Computed values

We ran rev-vdW-DF2 on the (0001) surface of Ru in R-3m (10.7 Å film) and found that its surface formation energy is 2.9 J m-2. We ran r2SCAN+rVV10 on the (11-20) surface plane of rhombohedral SnPb4SeTe4 in R-3m, #166 (6.7 Å film) and found that its theoretical energy band gap is 0.0 eV. When the (101) surface of Co5CuGa4 in P4/mmm (11.1 Å film) is calculated with BEEF-vdW (remark: doubtful: it includes the strain energy of another functional's geometry), the surface formation energy is 2.1 J m-2. When Mg_Ag (site 3 of 4) in triclinic Ag2Pt3 in P1, #1 (1 in 12) is calculated with HSE06, the electronic DOS in a window of about ±0.4 eV centered on the Fermi energy is 0.523 states/eV per atom. When the (10-10) surface plane of ZrNiAl-type RuScSi (5.9 Å film) is calculated with HSE06, the theoretical energy band gap is 0.0 eV. Experimentally, bulk RuScSi (Pnma) has a band gap of 0 eV (a metal, no gap). When neutral Ag_As (4-fold site) in tetragonal BiAg4Ba2As3 in P-4m2, #115 (30-atom cell) is calculated with HSE06, the electronic DOS in a window of about ±0.4 eV centered on the Fermi energy is 0.232 states/eV per atom. We ran r2SCAN+rVV10 on In2MnZr2S6 in C2/m (remark: not the ground state) and found that its magnetic moment per atom is 0.5 μB per atom. When LaGdCd6 in P-6m2 is calculated with HSE06, the electronic DOS in a window of about ±0.4 eV centered on the Fermi energy is 0.486 states/eV per atom, the spin polarization near the Fermi level is -4.01 % and the largest atomic spin magnetic moment is 7.274 μB. We ran PBEsol on Pb_Ga in tetragonal nickel gallate in I41/amd, #141 (1 in 8) and found that its a-axis length is 5.980 Å, its c-axis lattice parameter is 8.402 Å, its average of the 6 shortest interatomic distances from the doping site is 2.194 Å and its ΔV_atom/V_atom is 4.269 %. We ran HSE06+D3 on orthorhombic AsNF2 in Cmc21, #36 and found that its atomic volume is 16 Å³/atom. We ran HSE06 on the (1 1 1) surface plane of cubic MnCs2Br6 in Fm-3m, #225 (12.2 Å film) and found that its magnetic moment per atom is 0.3 μB per atom. When Hf substituting for Ti (next to 1 Ti, 12 V and 3 Zr) in ZrTi3V8 in P3m1 (1 in 9) is calculated with PET-OMat-S (machine-learned potential), the ΔE_sub is -0.2 eV. We ran BEEF-vdW on monoclinic Al4Cu5Co in C2/m, #12 and found that its magnetic moment per atom is 0.1 μB per atom. When Ge_C (next to 3 Nb and 1 Si) in trigonal Nb2ZrSi2C5 in P3m1, #156 (1 in 20) is calculated with rVV10, the electronic DOS in a window of about ±0.4 eV centered on the Fermi energy is 0.290 states/eV per atom. When the (010) surface of ThTlTe2Br in P21/m (8.9 Å film) is calculated with PET-OMat-S (machine-learned potential), the surface formation energy is 0.3 J m-2. We ran vdW-DF2 on P_O (site 1 of 5) in orthorhombic barium metavanadate in C222, #21 (1 in 18) and found that its total spin moment per cell is 1 μB and its largest atomic spin magnetic moment is 0.360 μB. We ran r2SCAN on Ir_Co (site 5 of 7) in monoclinic NiCo7SiGe3 in Pm, #6 (1 in 14) and found that its a-axis length is 5.005 Å, its lattice parameter b is 3.818 Å, its c-axis lattice parameter is 7.145 Å, its average of the 13 shortest interatomic distances from the doping site is 2.618 Å and its ΔV_atom/V_atom is 2.006 %. We ran PET-OMat-S+D3(BJ) (machine-learned potential) on the (0 0 1) surface plane of cubic CrMo in Fd-3m, #227 (12.0 Å film) and found that its surface formation energy is 3.9 J m-2. When monoclinic ordered Cd0.25Hg0.25Zn0.5SnSb2 in C2, #5 is calculated with MACE-MPA-0 (machine-learned potential), the speed of sound (shear waves, polycrystal) is 1.377 km/s and the Debye temperature from elastic wave velocities is 142.6 K. We ran PBEsol on the (10-10) surface of K4ZnSb2 in R-3m (6.9 Å film) and found that its surface formation energy is 0.4 J m-2. When the (1 1 0) surface plane of cubic Al2FeMn in Fm-3m, #225 (6.1 Å film) is calculated with PBEsol+DMFT, the theoretical energy band gap is 0.0 eV. We ran SCAN+rVV10 on Be_In in rock-salt indium monoselenide in Fm-3m, #225 (1 in 16) (remark: doubtful: it includes the strain energy of another functional's geometry) and found that its ΔE_sub is 0.3 eV. We ran HSE06 on the (10-10) surface plane of trigonal CdSr2O3 in P-3m1, #164 (12.3 Å film) and found that its theoretical smallest direct gap is 2.656 eV. We ran PBEsol on the (1 1 0) surface plane of orthorhombic AuPd2Hf2 in Cmcm, #63 (9.3 Å film) and found that its surface formation energy is 1.9 J m-2.